Computed values

- NbIr3 (space group Pm-3m), +3% uniaxial strain along [111]: DFT (r2SCAN) cell length a 3.926 Å, mass per unit volume 18.39 g/cm3, nearest-neighbor distance averaged over all atoms 2.743 Å, min. Nb–1NN distance 2.743 Å, distance from niobium to the furthest atom in its first coordination sphere 2.808 Å, strain averaged over the two transverse directions -0.505 %; vs experiment: unstrained NbIr3 (L12, Pm-3m): density = 18.8 g/cm³; unstrained NbIr3 (Pm-3m): a = 3.893 Å (diffraction)
- AsCsK2O4 (space group I-42m, tetragonal), at p = 2.5 GPa: DFT (LDA) volume per atom 17.8 Å³/atom
- C2MgMnO6 (space group R-3, rhombohedral), -0.5% (10-10) biaxial strain: SOGGA11 maximum local spin moment 4.599 Bohr magnetons
- YScInAl (space group P4mm): SevenNet-0 (machine-learned potential) arithmetic mean of the Voigt and Reuss shear moduli 9.06 GPa, Hill-averaged Young's modulus 25.92 GPa, elastic stiffness c11 63.20 GPa, elastic stiffness c12 61.62 GPa, elastic stiffness c13 58.27 GPa, elastic stiffness c33 71.51 GPa
- AlO6Pb2Ta (space group Pmm2, orthorhombic): DFT (r2SCAN) volume per atom 12.2 Å³/atom
- AuCMo2 (space group P6_3/mmc, hexagonal): PET-OMAD-S (machine-learned potential) ΔHf -0.08 eV atom⁻¹
- Cs2FI3V (space group Immm, orthorhombic), ε = +3% along [010], all other strain components zero: DFT (PBEsol) lowest zone-center optical phonon frequency (negative if imaginary) 25.12 cm^-1
- As4HgIn4S (space group R3m, rhombohedral): HISS volume per atom 27.5 Å³/atom
- Mg2SnO4 (space group Imma): r2SCAN+D3(BJ) volume per atom 11.3 Å³/atom
- AsCu2SiSr (space group I4mm, tetragonal), cell parameters taken from SrPd2SiAs: hybrid DFT (HSE06) DOS near EF (about ±0.2 eV) 0.200 states/eV per atom
- CaThBr6 (space group C2/m): rev-vdW-DF2 (remark: doubtful) electron effective mass 2.12 m₀
- BaSr3Sn4O12 (space group P4/mmm): GW (G₀W₀@r2SCAN) calculated Eg (direct) 4.045 eV
- Ag2ZnO4 (space group I41/a): GW (G₀W₀@r2SCAN) calculated Eg (direct) 1.935 eV
- C2SiTa2V (space group I4mm, tetragonal): MACE-MPA-0 (machine-learned potential) lowest zone-center optical phonon frequency (negative if imaginary) 81.41 cm^-1
- FrRbAg2Te2 (space group P-3m1), +1.12% shear strain between [11-20] and [1-100]: DFT (r2SCAN) (remark: without LO-TO splitting) highest phonon wavenumber at q = 0 (without LO–TO splitting) 128 cm^-1
- CdMg2O6Zn3 (space group P3m1, trigonal): MS1 (remark: doubtful: it includes the strain energy of another functional's geometry) ΔHf -1.75 eV atom⁻¹
- LuNi2Si2 (space group I4/mmm), -1% uniaxial strain along [100]: DFT (PBEsol) (remark: without LO-TO splitting) highest phonon wavenumber at q = 0 (without LO–TO splitting) 438 cm^-1
- As2BaMg2P2Sr3 (space group Cm, monoclinic): DFT (PBEsol) volume per atom 28.0 Å³/atom
- F6MnPb (space group R-3, rhombohedral): hybrid DFT (HSE06) volume per atom 17.3 Å³/atom
- HfO4Sn (space group P2_1/c, monoclinic): DFT (PBEsol) incompressibility 209 GPa
- B4CaV (space group P6/mmm, hexagonal): DFT (PBEsol) lowest zone-center optical phonon frequency (negative if imaginary) 227.2 cm^-1, phonon resistivity ρph perpendicular to c at T = 300 K 15.68 uOhm cm, c-axis ρe-ph at 300 K 39.36 uOhm cm, e-ph coupling constant 0.375, conduction-electron mean free path at 300 K 6.952 nm
- CoPdCu2N (space group P4/mmm): PBEsol+DMFT (remark: doubtful: differences from other cells or methods may come from unequal k-meshes, smearings or other settings) maximum long-time d-shell magnetic moment in the paramagnetic phase 1.318 Bohr magnetons, max. instantaneous d moment 1.677 Bohr magnetons
- CsCoS2 (space group Immm): DFT (r2SCAN) cell length a 5.367 Å, unit-cell parameter b 7.217 Å, lattice constant c 12.15 Å, mass per unit volume 3.613 g/cm3, nearest-neighbor distance averaged over all atoms 2.540 Å, min. Cs–1NN distance 3.505 Å
- MgPdSr (space group P-6m2, hexagonal): DFT (PBEsol) Debye characteristic temperature from elastic data 189.5 K